{"compound": "AuNb₄", "space_group": "Fmmm", "method": "DFT (PBEsol)", "volume [Å³/atom]": 17.3}
{"compound": "ordered Ga₀.₂₅Al₀.₇₅N", "space_group": "P4̄m2", "method": "evGW0@PBEsol", "theoretical smallest direct gap [eV]": 4.894, "expt.": "Ga0.25Al0.75N (alloy, wurtzite, P63mc): band gap 5.25 eV (film, 300 K, deep-UV photoluminescence)"}
{"compound": "ZrAl₂MgO₆", "space_group": "P3̄m1", "method": "r2SCAN meta-GGA", "remark": "doubtful", "hole mass (harmonic mean over directions) [m_e]": 2.142}
{"compound": "Cu4TiTe4", "space_group": "I-42m", "method": "r2SCAN meta-GGA", "remark": "without LO-TO splitting", "top optical phonon [cm-1]": 281}
{"compound": "Au₂Ni₃Y", "space_group": "P6/mmm", "method": "HSE06 hybrid DFT", "remark": "without LO-TO splitting", "top optical phonon [cm-1]": 256}
{"compound": "OsFeSrO₆", "space_group": "P312", "method": "PBEsol+U+SOC", "remark": "doubtful", "largest spin moment on one atom [μB]": 2.451, "largest orbital moment on one atom, in size [μB]": 0.093}
{"compound": "InBiO4", "space_group": "Cmmm", "system": "+1.5% biaxial strain in the (001) plane", "method": "vdW-DF3-opt1", "remark": "without LO-TO splitting", "top optical phonon [cm-1]": 625}
{"compound": "Zn₃PbSSe₃", "space_group": "P3m1", "method": "LAK", "theoretical band gap [eV]": 1.03}
{"compound": "Al₃Ta₂", "space_group": "C2/m", "method": "r2SCAN meta-GGA", "phonon-limited resistivity at 300 K [μΩ cm]": 25.1}
{"compound": "ordered Zn₀.₂₅Hg₀.₇₅S₀.₅Se₀.₅", "space_group": "C2", "method": "DFT (PBEsol)", "shear modulus (Hill average) [GPa]": 18.14, "Young's modulus (Hill average) [GPa]": 49.38, "highest zone-centre vibration of the computed cell [cm⁻¹]": 290.3, "energy of mixing from Hg2SSe and Zn2SSe in the I-42d structure [meV/atom]": 7.159, "Poisson's ratio (Hill average)": 0.361, "longitudinal speed of sound in a polycrystal [km/s]": 3.377}
{"compound": "wurtzite BeO", "space_group": "P6₃mc", "system": "(101̄0) in-plane biaxial strain of -1%", "method": "MN12-SX", "theoretical smallest direct gap [eV]": 9.740, "expt.": "unstrained BeO (P63mc): band gap 10.6 eV"}
{"compound": "Ni₂PtTi", "space_group": "Cmcm", "method": "WC", "theoretical band gap [eV]": 0.00}